crystal	symmetry	case	theory	result	experiment
Cl4GaLi	I-4	pressurized to 0.5 GPa	DFT-HSE06	calculated Eg 6.35 eV	-
B2FeMo	Pnma	-	SevenNet-l3i5 (machine-learned potential)	formation energy per atom -0.40 eV per atom	-
CIn2NY6	P4/mmm	-	DFT-r2SCAN	electronic density of states near the Fermi level (within about 0.2 eV) 0.325 states/eV per atom	-
Li5PS4Cl2	Amm2	-4.5% uniaxial strain along [010]	DFT-PBEsol	hole eff. mass (directional harmonic avg.) 1.054 m_e; energy difference ΔE with respect to the unstrained lattice 4.967 meV/atom; axial stress under uniaxial loading (tensile positive) -1.862 GPa	-
Hf2W7	P-3m1	under biaxial strain of -3% in the (0001) plane, other dimensions fixed	MVS	calculated Eg 0.00 eV	-
calcite-type CMnO3	-	+2% uniaxial deformation along [0001]	DFT-r2SCAN	total magnetic moment per atom 0.00 μB per atom	-
CuAgAs2O4	P1	-	MACE-MPA-0 (machine-learned potential)	formation energy per atom -0.90 eV per atom	-
C6N6O3	P21	-	r2SCAN+D4	electron band mass 2.64 m_e	-
stillwellite-type BO5PPb	-	pressurized to 3 GPa	r2SCANh	calculated Eg 6.03 eV	-
CoPt6Sn	P4/mmm	-1% equibiaxial strain in (001)	DFT-PBEsol	unit cell dimension a 3.878 Å; unit-cell parameter c 7.983 Å; crystallographic density Dx 18.64 g/cm^3; average nearest-neighbour interatomic distance 2.715 Å; minimum first-shell distance around Co 2.706 Å; first-shell Co bond distance (max.) 2.742 Å	-
AuCu3-type Pd3Y	-	-	SCAN	V/N 17.0 Å³/atom	volume = 16.83 Å³/atom (diffraction)
BaCaHN	P63mc	+1.2% uniaxial deformation along [0001]	DFT-HSE06	calculated Eg 2.69 eV	-
GaHSiSr	P3m1	under biaxial strain of +2.4% in the (10-10) plane, other dimensions fixed	evGW0@r2SCAN	calculated smallest direct gap 1.741 eV	-
AlBeIrTi	F-43m	-	DFT (LDA)	V/N 12.8 Å³/atom	-
Au2CoGa2	P3m1	-	OFR2	formation energy per atom -0.05 eV per atom	-
ordered Mg0.5Zn0.5HfPt2	R-3m	+2.4% uniaxial deformation along [0001]	MACE-MPA-0 (machine-learned potential)	V/N 17.0 Å³/atom	-
Cs2I6Mo	P-3m1	constrained to the Cs2UI6 lattice	DFT-r2SCAN	total magnetic moment per atom 0.22 μB per atom	-
Cd4Se3Te3Zn2	Cm	-	PET-OMat-S (machine-learned potential)	bulk modulus 42 GPa	-
Ge3Hf3S2Se10	Cm	-	r2SCAN+D3(BJ)	electronic density of states near the Fermi level (within about 0.4 eV) 0.132 states/eV per atom	-
Al2GeMnO6	R3	constrained to the MnAl2SnO6 lattice	PBEsol+DMFT	largest local d moment surviving at long times in the paramagnet 4.854 Bohr magnetons; max. instantaneous d moment 4.868 Bohr magnetons	-
Mo2O2ICl7	P1	at 1 GPa	HLE17	electron band mass 1.55 m_e	-
Mn5InAl4	P4/mmm	-	MACE-MPA-0 (machine-learned potential)	lowest optical-branch frequency at the BZ center (negative for an imaginary mode) 69.19 cm⁻¹	-
C4H8N2Te4	C2/m	-	r2SCAN+D3(BJ)	V/N 15.9 Å³/atom	-
AgCuS	Pnma	-	DFT-HSE06	calculated Eg 1.33 eV	AgCuS (room-temperature orthorhombic (beta), Cmc21): band gap = 0.9 eV (optical diffuse reflectance)